Calculations on Fe4SrO8 [No. 2] with r2SCAN+U yield an electron density-of-states effective mass of 4.3 m_0, a CB effective density of states at 300 K of 2.2e+20 per cm³, a ΔE to next CB (same spin) of 0.86 eV, an energy separation to the opposite-spin conduction band minimum of 0.23 eV, a hole effective mass of 2.4 m_0 and a m*_DOS,h of 3.0 m_0.
With DFT (r2SCAN), we obtain for AlPd2Sr [No. 194] a ρλ along the worst axis of 26.5 ×10⁻¹⁶ Ω m².
Calculations on Mg2Sr3Sb4 [No. 12] with r2SCAN+rVV10 yield a plasma frequency of 1.05 eV, a r.m.s. Fermi speed of 3.51 ×10⁵ m/s, a ρ·λ of 171 ×10⁻¹⁶ Ω m², a lowest Drude plasma frequency of 0.39 eV, a Drude plasma energy (maximum over directions) of 1.39 eV and a ρ0λ along the best axis of 103 ×10⁻¹⁶ Ω m².
Calculations on A-site-ordered perovskite Co2LaBaO6 with r2SCAN+U yield an elastic constant C11 of 260 GPa, an elastic constant C12 of 107 GPa, an elastic constant C13 of 125 GPa, an elastic constant C33 of 295 GPa, an elastic constant C44 of 88.5 GPa and an elastic constant C66 of 102 GPa.
With r2SCAN+rVV10, we obtain for C10H10Br2Cl4CoN2 [No. 2] an effective mass of electrons of 6.90 m_0.
With r2SCAN+U, we obtain for KCrF3 [C2/m] a largest magnetic moment from the spin density integrated over an atomic sphere of 3.11 μ_B. Measurements on it find an ordered moment of 3.34 μB (for Cr, at 10 K, by neutron diffraction, on a polycrystal).
Calculations on ZnPtSr2N [No. 11] with DFT (r2SCAN) yield a B0 of 57 GPa.
With r2SCAN+rVV10, we obtain for HgCsTe [No. 71] a 5p orbital population per Cs atom (occupied states) of 6.0, a centre of gravity of the occupied Cs 5p states with respect to the top of the valence band of -9.17 eV, a 5d orbital population per Hg atom (occupied states) of 10, a centre of gravity of the occupied Hg 5d states with respect to the top of the valence band of -7.21 eV, a 5s orbital population per Te atom (occupied states) of 1.9 and a centre of gravity of the occupied Te 5s states with respect to the top of the valence band of -10.84 eV.
With r2SCAN shifted to the HSE06 gap, we obtain for PtFrIO6 [No. 149] a refractive index in the long-wavelength limit of 1.95, a high-frequency relative permittivity of 3.81, a refractive index at 589 nm of 2.01, a long-wavelength birefringence of 0.181, a birefringence at a wavelength of 589 nm of 0.213 and an Abbe number (νd) of 22.
Calculations on Pt3RhBa2As4 [No. 115] with DFT (r2SCAN) yield a ratio of absorption cross-section to particle volume for a small sphere suspended in water at wavelengths of 400 to 700 nm of 22 μm²/μm³ and a ratio of absorption cross-section to particle volume for a small sphere suspended in water at wavelengths of 700 to 1350 nm of 7.2 μm²/μm³.
Calculations on RuFe4Sc [No. 216] with DFT (r2SCAN) yield a nearest-neighbour Fe–Fe distance of 2.43 Å, a NN Fe–Ru separation of 2.86 Å and a NN Sc–Fe separation of 2.86 Å.
With r2SCAN+U+rVV10, we obtain for C12H18Dy2N2NiO20 [No. 2] an absolute difference between majority- and minority-spin VBM energies of 0.55 eV and an energy separation between the spin-up and spin-down conduction band minima of 0.00 eV.
Calculations on Ga5Rh [No. 63] with DFT (r2SCAN) yield a volume per atom of 17.1 Å³ per atom.
With r2SCAN+U, we obtain for usovite-type Fe2CuCaBa2F14 an absolute difference between majority- and minority-spin VBM energies of 0.58 eV and an energy separation between the spin-up and spin-down conduction band minima of 0.05 eV.
Calculations on PtLi2Br6 [No. 162] with hybrid DFT (HSE06) yield a calculated minimum vertical gap between the valence and conduction bands of 2.82 eV, a calculated energy gap including spin-orbit interaction of 2.65 eV and a calculated min. direct gap (incl. SOC) of 2.79 eV.
Calculations on AuYGe [No. 189] with DFT (r2SCAN) yield a plasma frequency of 1.27 eV, a r.m.s. Fermi speed of 3.27 ×10⁵ m/s, a ρ·λ of 115 ×10⁻¹⁶ Ω m², a lowest Drude plasma frequency of 0.93 eV, a Drude plasma energy (maximum over directions) of 1.78 eV and a ρ0λ along the best axis of 60.9 ×10⁻¹⁶ Ω m².
Calculations on Fe2Te3S [No. 6] with DFT (r2SCAN) yield a total spin moment (SOC included) of 0.28 μB per formula unit.
With DFT (r2SCAN), we obtain for KCmS4 [P4/nbm] a calculated E_gap of 1.47 eV.
With DFT (r2SCAN), we obtain for La6CoIr2Au [R3] (remark: metallic, and in good metals electrons carry most of the heat) a ratio of bulk to shear moduli (K/G) of 2.25, a longitudinal acoustic velocity of 2.57 km s⁻¹, a speed of sound (transverse waves) of 1.36 km s⁻¹, an average elastic wave velocity vm of 1.52 km s⁻¹, a TD of 145 K and a lower limit of lattice thermal conductivity of 0.30 W/(m·K).
Calculations on Pb3Yb5 [No. 193] with DFT (r2SCAN) yield a color coordinate L* of 74, a CIELAB a* (+ red, − green) of -1, a CIELAB b* (+ yellow, − blue) of 0.00 and a C*ab of 1.
With r2SCAN + SOC, we obtain for K10O3Br4 [No. 139] a spin splitting ΔEVB of 0.00 meV, a valence-band spin-splitting coefficient α of 0.00 eV Å, a conduction band spin-splitting energy of 0.00 meV and a spin-splitting parameter α of the conduction band of 0.00 eV Å.
With DFT (r2SCAN), we obtain for CdCuLiF6 [No. 163] a conduction-band effective mass parallel to the ab plane of 24 m_0.
Calculations on Al3Pt2Ba [No. 63] with DFT (r2SCAN) yield a N(EF) of 0.34 per eV per atom.
Calculations on Ga8Rh3Er3 [No. 71] with DFT (r2SCAN) yield a plasma frequency of 3.09 eV, a r.m.s. Fermi speed of 3.49 ×10⁵ m/s, a ρ·λ of 20.2 ×10⁻¹⁶ Ω m², a lowest Drude plasma frequency of 2.28 eV, a Drude plasma energy (maximum over directions) of 3.48 eV and a ρ0λ along the best axis of 17.0 ×10⁻¹⁶ Ω m².
With DFT (r2SCAN), we obtain for ZnIrNi2 [No. 65] a NN Ni–Ir separation of 2.56 Å and a NN Ni–Zn separation of 2.56 Å.
Calculations on Sc3Ag2In3 [P-62m] with DFT (r2SCAN) yield a calculated E_gap of 0.00 eV.
With DFT (r2SCAN), we obtain for PuRhHgO6 [No. 163] a mean Bader charge on mercury atoms of 1.27 e, a mean Bader charge on rhodium atoms of 1.48 e, a mean Bader charge on plutonium atoms of 2.67 e and a mean Bader charge on oxygen atoms of -0.90 e.
With DFT (r2SCAN), we obtain for Mn5V3Zr4 [No. 38] a ρλ along the worst axis of 32.8 ×10⁻¹⁶ Ω m² and a degree of transport spin polarisation of 28 %.
With DFT (r2SCAN), we obtain for Al2La5As [No. 140] a mean Bader charge on lanthanum atoms of 0.95 e, a mean Bader charge on aluminum atoms of -1.47 e and a mean Bader charge on arsenic atoms of -1.79 e.
Calculations on AgAu4Ga2 [C2/m] with DFT (r2SCAN) yield a calculated E_gap of 0.00 eV.
Calculations on Ga4Au4Ag3 [No. 2] with DFT (r2SCAN) yield a ρλ along the worst axis of 16.4 ×10⁻¹⁶ Ω m².
With r2SCAN+rVV10, we obtain for C16H13N3O [Pc] a volume per atom of 9.1 Å³ per atom.